Simulation summary

Formula, Space group, Case, observed, Method, Remark, Result
La2PtNi3, R-3m, -, -, r2SCAN+rVV10, -, formation energy per atom -0.52 eV per atom
Hf4Si5Ge3, Cm, -, -, rMS-RPBEl, doubtful: it includes the strain energy of another functional's geometry, formation energy per atom -0.51 eV per atom
HfZrMoTiO8, P222, -0.8% strain applied along the [010] axis, -, HSE06, -, calculated bandgap 1.95 eV
WTa, Cmme, at the lattice parameters of WMo, -, LDA+SOC, -, density of states within about 0.2 eV of the Fermi energy 0.638 states/eV per atom
C4H7BrINS2, Cc, at 12 GPa, -, HSE06+D3(BJ), -, calculated smallest valence-to-conduction band gap at the same k-point 3.211 eV
Al4Si2SeS, I-42m, -, -, PET-OMAD-S (machine-learned potential), -, ΔE vs. I-4 order 7.697 meV per atom
rhombohedral Lu6MoO12, R-3, -, -, r²SCAN, doubtful, average electron effective mass 2.98 m_e
Sr2CuSO6, I4/m, -, -, r²SCAN, -, total magnetic moment per atom 0.10 μ_B/atom
LiIrS2, P-3m1, -, -, HSE06, -, mass per unit volume 6.934 g/cm³; mean nearest-neighbor separation 2.451 Å; a-axis lattice constant 3.598 Å; lattice parameter c 5.623 Å; average distance from the Li site to its 8 nearest neighbors 2.687 Å
Li5MnPt6, Immm, spins alternating (110) planes, -, HSE06, -, density of states within about 0.4 eV of the Fermi energy 0.239 states/eV per atom; highest spin magnetic moment among all atomic sites 4.195 μB
Li3TaO4, Pmn2_1, under an applied pressure of 5 GPa, "Li3TaO4 (alloy, Fm-3m) at ambient pressure: band gap = 4.65 eV", PBEsol, -, calculated bandgap 3.81 eV
Sc2HfO, P6_3/mmc, -, -, OFR2, -, volume 16.8 Å^3/atom
Fe3CoPt2Ni2, Pmmm, +1.5% uniaxial strain along [100], -, MACE-MPA-0 (machine-learned potential), -, volume 12.8 Å^3/atom
ZrGeO4, Cmmm, -, "ZrGeO4 (I41/a): highest zone-centre phonon = 802 cm⁻¹ (powder, Raman spectroscopy)", PBEsol, without LO-TO splitting, highest-frequency Γ mode without LO–TO splitting 781 cm^-1
C2H7NS, Cc, under an applied pressure of 1.5 GPa, "C2H7NS (Cc) at ambient pressure: volume = 9.54 Å³/atom (193 K, diffraction)", r2SCAN+D3(BJ), -, volume 8.6 Å^3/atom
Pt2Al, I4/mmm, -, -, PBEsol, -, volume 14.4 Å^3/atom
Ni5AlSe2, I4/mmm, +2.25% biaxial strain parallel to (001), -, r2SCAN+D3(BJ), -, reflectance at 589 nm 56.27 %; index of refraction at 589 nm 2.762; optical constant k at λ = 589 nm 3.334; index of refraction at 193 nm 1.709; optical constant k at λ = 193 nm 1.523
stannite Cu2HgGeS4, -, -2% biaxial strain parallel to (100), unstrained Cu2HgGeS4 (I-42m): volume = 19.84 Å³/atom (diffraction), r²SCAN, -, volume 19.6 Å^3/atom
BaCaZnP2, Cmc2_1, -, -, HSE06, -, average electron effective mass 0.33 m_e
Sn7C3, Cm, -, -, PBEsol, -, formation energy per atom 0.57 eV per atom
FeCoNi3, Imm2, -, -, r²SCAN, -, density of states within about 0.2 eV of the Fermi energy 0.656 states/eV per atom; spin polarization around the Fermi energy -58.32 %; highest spin magnetic moment among all atomic sites 3.016 μB
ScNbO4, P-4m2, -, "ScNbO4 (P2/c): optical gap = 4.8 eV (from a fit with excitons, not a Tauc plot, at room temperature, by diffuse reflectance, on a powder)", HSE06, -, calculated bandgap 3.36 eV
Zr2Hf2C3N, R-3m, -, -, MN12-SX, -, density of states within about 0.2 eV of the Fermi energy 0.120 states/eV per atom
Mg4La4BiAs3O2, Amm2, -, -, optB86b-vdW, -, density of states within about 0.4 eV of the Fermi energy 0.479 states/eV per atom